Simulation summary

1. TiRu2Cu (P4/mmm): SevenNet-l3i5 (machine-learned potential) cell volume per atom 14.1 Å3/atom
2. pyrite-type SnO2 (Pa-3): DFT (PBE) cell volume per atom 11.8 Å3/atom [experimental value: SnO2 (P42/mnm): volume 11.92 Å³/atom (diffraction)]
3. ZnAl2O4 (Cmcm): DFT (PBEsol) cell volume per atom 8.7 Å3/atom [experimental value: ZnAl2O4 (Fd-3m): volume 9.46 Å³/atom (diffraction)]
4. rock-salt MgO: DFT (PBEsol) cell volume per atom 9.3 Å3/atom [experimental value: volume 9.34 Å³/atom (296 K, diffraction)]
5. W4Ta2C5N (Cm, no. 8): PET-OMat-S (machine-learned potential) cell volume per atom 10.8 Å3/atom
6. PtZrHf2S8 (P-1, no. 2): r2SCAN+D3(BJ) cell volume per atom 21.6 Å3/atom
7. polar orthorhombic HfO2 (Pca2_1, no. 29): DFT (PBE) cell volume per atom 11.4 Å3/atom [experimental value: HfO2 (P21/c): volume 11.53 Å³/atom (diffraction)]
8. ordered Rb0.5K0.5ZnF3 (Fm-3m, no. 225): r2SCAN+D3(BJ) cell volume per atom 13.4 Å3/atom
9. ordered AlP0.4As0.6 (R3m, no. 160): DFT (PBEsol) cell volume per atom 21.9 Å3/atom
10. rucklidgeite (PbBi2Te4) (R-3m): DFT (LDA) cell volume per atom 32.8 Å3/atom
11. In3Ni2 (P-3m1, no. 164): DFT (PBEsol) cell volume per atom 17.3 Å3/atom [experimental value: volume 17.65 Å³/atom (diffraction)]
12. In2PtSr (Cmcm, no. 63): PET-OMat-S (machine-learned potential) cell volume per atom 25.2 Å3/atom
13. MgZnGeSiO6 (R3): PBE+D3(BJ) cell volume per atom 9.6 Å3/atom
14. KF (Fm-3m, no. 225): SevenNet-l3i5+D3(BJ) (machine-learned potential) cell volume per atom 19.1 Å3/atom [experimental value: volume 19.11 Å³/atom (diffraction)]
15. ordered SnPbSe0.5S1.5 (I4/mmm, no. 139): PET-OMAD-S (machine-learned potential) cell volume per atom 25.4 Å3/atom
16. ordered ZnSi0.25Ge0.75N2 (P1, no. 1): DFT (LDA) cell volume per atom 10.8 Å3/atom
17. AlLiS2 (P3m1, no. 156): DFT (PBEsol) cell volume per atom 19.7 Å3/atom
18. hcp Co (P6_3/mmc, no. 194): DFT (PBEsol) cell volume per atom 10.4 Å3/atom [experimental value: volume 11.08 Å³/atom (diffraction)]
19. Ag3LiCl4 (Pm-3m, no. 221): DFT (PBEsol) cell volume per atom 19.7 Å3/atom
20. rutile GeO2 (P42/mnm): DFT (LDA) cell volume per atom 9.2 Å3/atom [experimental value: volume 9.20 Å³/atom (diffraction)]
21. ordered Zr0.5Ti0.5O2 (I-4m2, no. 119): SevenNet-l3i5+D3(BJ) (machine-learned potential) cell volume per atom 13.1 Å3/atom
22. hexagonal diamond Si (P6_3/mmc, no. 194): Tersoff (force field) cell volume per atom 20.0 Å3/atom [experimental value: Si (Fd-3m): volume 20.02 Å³/atom (298 K, diffraction)]
23. MgZnSi2O6 (R3): revPBE+D3 cell volume per atom 9.0 Å3/atom
24. AlInCO (P3m1): SevenNet-0 (machine-learned potential) cell volume per atom 14.7 Å3/atom
25. GeSi2N4 (Cc, no. 9): DFT (PBE) cell volume per atom 10.3 Å3/atom
26. TiGeSi (F222, no. 22): DFT (PBEsol) cell volume per atom 14.6 Å3/atom
27. ordered Ge0.5Si0.5O2 (C2, no. 5): SevenNet-0+D3(BJ) (machine-learned potential) cell volume per atom 15.2 Å3/atom
28. MoSSe (Cm, no. 8): PET-OMAD-S+D3(BJ) (machine-learned potential) cell volume per atom 17.4 Å3/atom
29. InAl2N3 (Cm): MACE-MPA-0 (machine-learned potential) cell volume per atom 12.2 Å3/atom
30. Pb3SnSSe2Te (Pmmm, no. 47): DFT (PBEsol) cell volume per atom 28.3 Å3/atom
31. Ti3Ag2TeP6O24 (R3, no. 146): DFT (PBEsol) cell volume per atom 13.2 Å3/atom
32. AlGa5P6 (Pm, no. 6): GFN1-xTB (tight binding) cell volume per atom 22.3 Å3/atom